Simulation summary

Task: estimate the DFT (PBEsol) result for tetragonal AcBiTe [I4/mmm].
Answer: atomic volume 34 Å^3/atom

Q: What does r²SCAN+rVV10 give for monoclinic As2O2Cl6 [P21/c]?
A: The atomic volume is 23 Å^3/atom.

Q: What does DFT (r2SCAN) give for rhombohedral RhBe3Zn2 [R-3m]?
A: The atomic volume is 11 Å^3/atom.

Task: estimate the DFT (r2SCAN) result for rhombohedral Sr2H2(BH4)I [R3m].
Answer: atomic volume 17 Å^3/atom

Task: estimate the r²SCAN+rVV10 result for NaGaSi2N4 [I-4].
Answer: atomic volume 11 Å^3/atom

Q: What does r²SCAN+rVV10 give for rhombohedral Cs2Re2S5 [R-3c]?
A: The atomic volume is 29 Å^3/atom.
As measured, Cs2Re2S5 (R-3c) has a volume of 29.16 Å³/atom (diffraction).

Q: What does DFT (r2SCAN) give for HfTa3C4 [R-3m]?
A: The atomic volume is 11 Å^3/atom.

Q: What does DFT (PBEsol) give for Cs2Zn2Te5 [C2/m]?
A: The atomic volume is 36 Å^3/atom.

Q: What does r²SCAN+D4 give for monoclinic Ga2Se5 [P21]?
A: The atomic volume is 28 Å^3/atom.

Task: estimate the DFT (r2SCAN) result for rhombohedral Na5Li3Nb8O24 [R-3].
Answer: atomic volume 12 Å^3/atom

Q: What does DFT (r2SCAN) give for orthorhombic Li6BaPd [Immm]?
A: The atomic volume is 24 Å^3/atom.

Q: What does DFT (r2SCAN) give for BaLaSbSe [F-43m]?
A: The atomic volume is 36 Å^3/atom.

Task: estimate the r²SCAN+rVV10 result for orthorhombic Sb2Se2ICl [Pmn21].
Answer: atomic volume 30 Å^3/atom

Q: What does DFT (r2SCAN) give for Ta2MoC3 [P63/mmc]?
A: The atomic volume is 11 Å^3/atom.

Task: estimate the DFT (r2SCAN) result for cubic UTc2Si [Fm-3m].
Answer: atomic volume 16 Å^3/atom

Q: What does hybrid DFT (HSE06) give for trigonal Li4H3F [P3m1]?
A: The atomic volume is 10 Å^3/atom.

Q: What does DFT (r2SCAN) give for anti-NiAs-type MoH?
A: The atomic volume is 9 Å^3/atom.

Q: What does DFT (r2SCAN) give for Ca3La(BO3)3 [Amm2]?
A: The atomic volume is 13 Å^3/atom.

Q: What does HSE06+D3 give for orthorhombic SrCaSe2S2 [F222]?
A: The atomic volume is 23 Å^3/atom.

Q: What does DFT (r2SCAN) give for cubic GdMgOsH6 [F-43m]?
A: The atomic volume is 9 Å^3/atom.

Q: What does DFT (r2SCAN) give for orthorhombic Ce2MnN3 [Immm]?
A: The atomic volume is 14 Å^3/atom.
As measured, Ce2MnN3 (Immm) has a volume of 13.41 Å³/atom (diffraction).

Q: What does DFT (r2SCAN) give for tetragonal Li2PdH4 [P42/mnm]?
A: The atomic volume is 9 Å^3/atom.

Q: What does DFT (r2SCAN) give for tetragonal Na2MgSiS4 [I-42m]?
A: The atomic volume is 20 Å^3/atom.

Task: estimate the DFT (r2SCAN) result for Mg4Cd2In2Te [I4/mmm].
Answer: atomic volume 23 Å^3/atom

Q: What does r²SCAN+rVV10 give for tetragonal Zr5FeSn2 [I4/mcm]?
A: The atomic volume is 21 Å^3/atom.

Q: What does DFT (PBEsol) give for Ca3BeTiN4 [Pnna]?
A: The atomic volume is 13 Å^3/atom.

Q: What does DFT (r2SCAN) give for Mg2RhPdSb2 [P-4m2]?
A: The atomic volume is 20 Å^3/atom.

Task: estimate the DFT (r2SCAN) result for trigonal ZrV2O6F2 [P-3m1].
Answer: atomic volume 16 Å^3/atom

Task: estimate the hybrid DFT (HSE06) result for cubic RbTeO3 [Fm-3m].
Answer: atomic volume 14 Å^3/atom

Task: estimate the DFT (r2SCAN) result for antiperovskite YPd3B.
Answer: atomic volume 16 Å^3/atom

Task: estimate the DFT-LDA result for Ca2ZnH6 [Fm-3m].
Answer: atomic volume 9 Å^3/atom

Q: What does DFT-LDA give for Hf2BSe [P63/mmc]?
A: The atomic volume is 16 Å^3/atom.